First-principles data

Crystal, Space group, System, experimental value, Theory, Remark, Calculated E_g [eV]
SbTe₄, #124, -, -, HSE06, -, 0.0
GeCSe₄, #12, -, -, HSEsol, -, 0.7
Li4NaF5, I4/mmm, +1.12% shear strain between [001] and [100], -, vdW-DF-cx, -, 7.7
ordered Ge₀.₅Si₀.₅O₂, #65, (001)-plane biaxial strain: +1%, -, HSE06@PBE, -, 4.9
SrCl2, Pnnm, on the lattice of CaCl2, unstrained SrCl2 (Fm-3m): band gap 7.5 eV, GW (G₀W₀@PBE), -, 8.1
TaNbSiGe, #25, pressurized to 3 GPa, -, r2SCAN, -, 0.0
ordered InSe₀.₇₅S₀.₂₅, #160, "-2.4% biaxial strain in (0001), no Poisson relaxation", -, r2SCAN+D3(BJ), -, 1.0
IrCo, #166, -, -, vdW-DF-cx, not the ground state, 0.0
wurtzite cadmium telluride, #186, -, "CdTe (P63mc): band gap 1.47 eV (film, UV-Vis absorption)", HSE06, -, 1.4
SnSi₃C₂Ge₂, #35, pressurized to 2.5 GPa, -, r2SCAN, -, 0.0
Ge₂Si, #74, +2.25% shear deformation between [001] and [100], -, PBEsol, -, 0.3
ordered Mg₇Al₀.₅Ga₀.₅, #38, +1.5% shear deformation between [100] and [001], -, r2SCAN, -, 0.0
InGaAlAs₃, #156, -, -, PBE0, -, 1.3
SrHgPBr, #25, uniaxial strain ∥ [010]: -2%, -, revPBE+D3(BJ), -, 0.3
AgBiGe₂P₄, #82, (001)-plane biaxial strain: -1%, -, PBEsol+D3(BJ), -, 0.0
WMoB4, P-3m1, -, -, PBEsol, -, 0.0
ordered Hf₀.₅Ti₀.₅O₂, #119, (110)-plane biaxial strain: +1.5%, "Hf0.5Ti0.5O2 (orthorhombic, Pbcn): optical gap 3.42 eV (film, as deposited, indirect allowed transition, XPS Hf:Ti 0.48:0.52, optical absorption)", LDA, -, 2.3
wurtzite magnesium oxide, #186, (11-20)-plane biaxial strain: -3%, "unstrained MgO (rock-salt, Fm-3m): band gap 8.0 eV (approximate value)", HSE06, -, 5.1
rubidium hexafluoroantimonate, #148, "+2.4% biaxial strain in (10-10), no Poisson relaxation", -, PBE0@PBE, -, 8.2
smithsonite (zinc carbonate), -, (10-10)-plane biaxial strain: -2%, -, HSE06@PBE, -, 5.7
HfSnF₈, #3, -, -, HSE06, -, 6.2
Ta₂Mo₃Co₃, #38, pressurized to 3 GPa, -, PBEsol, -, 0.0
BiAsSTe2, -, "sheet, on the lattice of BiSbSTe2", -, HSE06@PBE, -, 1.2
Sb₂AlP₂As, #8, -, -, PBE+D3(BJ), -, 0.3